A sheet of chromium(III) oxychloride (Pmmn) (layer number N = 1) was studied in LDA+U, where its magnetization M equals 1.00 μB per atom.
The (10-10) face of NiAs-type chromium(II) selenide (P6_3/mmc) (film thickness 13.1 Å) was studied in BLYP (remark: not the ground state), where its magnetization M equals 1.98 μB per atom.
Within DFT-PBEsol, VNbO4 (Cmmm) is found to have a magnetization M of 0.31 μB per atom.
The (1 0 0) face of zirconium cobalt hydride (Cmcm) (film thickness 5.3 Å) was studied in DFT-PBE, where its magnetization M equals 0.12 μB per atom.
The (1 0 0) face of CoNiCu intermetallic (C2/m) (film thickness 12.2 Å) was studied in DFT-PBEsol, where its magnetization M equals 0.77 μB per atom.
Within hybrid DFT (HSE06), a sheet of CuC2N2S2 (P-1) (2L) (remark: not the ground state) is found to have a magnetization M of 0.14 μB per atom.
Within DFT-PBEsol, a (0001) film of Fe3Co2 intermetallic (film thickness ~8 Å, {111}-oriented with respect to the parent cubic axes, Ni in place of the outermost Co) is found to have a magnetization M of 2.09 μB per atom.
The (0 0 1) face of Mn2IrPt intermetallic (C2/m) (film thickness 4.3 Å) was studied in DFT (r2SCAN) (remark: not the ground state), where its magnetization M equals 2.12 μB per atom.
Measurements on Fe0.75Co0.25 (alloy, Im-3m) find a saturation moment per atom of 2.45 μB (magnetization). Fe3Co intermetallic (Cmmm) was studied in WC, where its magnetization M equals 2.29 μB per atom.
Within SCAN, chromium(II) fluoride (P2_1/c) is found to have a magnetization M of 1.33 μB per atom.
Within DFT-PBE, the (311) surface of Co (Fm-3m) (13.8 Å film) is found to have a magnetization M of 1.74 μB per atom.
Within DFT-PBE, the (1 0 0) face of GdCuAs2 (gadolinium copper arsenide) (P4/nmm) (film thickness 5.9 Å) is found to have a magnetization M of 1.74 μB per atom.
Within DFT (r2SCAN), rock salt nickel oxide (remark: not the ground state) is found to have a magnetization M of 1.00 μB per atom.
The (1 0 0) face of VMnP (vanadium manganese phosphide) (P4/nmm) (film thickness 8.7 Å) was studied in DFT-PBE (remark: doubtful), where its magnetization M equals 0.52 μB per atom.
Cr3Te (chromium telluride) (Fm-3m) was studied in DFT (LDA), where its magnetization M equals 0.21 μB per atom.
LiFeF4 (lithium iron fluoride) (Cmmm) was studied in PBE+U (remark: not the ground state), where its magnetization M equals 0.83 μB per atom.